DFT results

Q: What does DFT (PBEsol) give for Cu₄InGa₃O₈ (P3̄m1, no. 164) (under biaxial strain of -2% in the (101̄0) plane) (remark: doubtful)?
A: The directionally averaged hole effective mass (harmonic mean) is 3.506 mₑ.

Task: estimate the PBEsol0 result for Al₃P₂As (Imm2, no. 44).
Answer: calculated bandgap energy 2.74 eV

Q: What does r2SCAN+D4 give for Al₄Te₂SeS (P3m1, no. 156) (under biaxial strain of -1.5% in the (0001) plane)?
A: The strain energy is 4.363 meV/atom and the ⟨σ∥⟩ (tension positive) is -1.715 GPa.

Task: estimate the DFT (LDA) result for Zn2Bi (P6/mmm).
Answer: calculated bandgap energy 0.00 eV

Task: estimate the HSE06@PBE result for LaYGa₂O₆ (P4/mmm, no. 123) (remark: doubtful: the pseudopotential, basis or grid may have caused an error).
Answer: calculated bandgap energy 4.81 eV

Q: What does rev-vdW-DF2 give for WMoTe₄ (P6̄m2, no. 187) (under biaxial strain of +3% in the (0001) plane)?
A: The average electron effective mass is 0.73 mₑ.

Task: estimate the r2SCAN+D3(BJ) result for BaAu₅ (P6/mmm, no. 191).
Answer: electronic density of states near the Fermi level (within about 0.2 eV) 0.470 states/eV per atom

Q: What does PET-OMat-S+D3(BJ) (machine-learned potential) give for LiICl₂ (R3̄m, no. 166) (at a pressure of 1.5 GPa)?
A: The average volume per atom is 27.4 Å³ per atom.

Q: What does BLYP give for VCuCl₂F (C2/m, no. 12) (at a pressure of 4.5 GPa)?
A: The average volume per atom is 17.6 Å³ per atom.

Task: estimate the hybrid DFT (HSE06) result for AlN (Fm-3m).
Answer: calculated bandgap energy 6.00 eV
Measurements on AlN (phase not stated) find a band gap of 6.2 eV (298 K, second group's measurement, ±0.1 eV, optical absorption).

Q: What does MACE-MPA-0 (machine-learned potential) give for SiO₂ (I4/mmm, no. 139)?
A: The average volume per atom is 17.8 Å³ per atom.
Measurements on SiO2 (P3221) find a volume of 12.57 Å³/atom (diffraction).

Q: What does rSCAN give for Ga₂Al₂P₃As (Pm, no. 6) (under biaxial strain of +1.2% in the (100) plane)?
A: The average volume per atom is 21.5 Å³ per atom.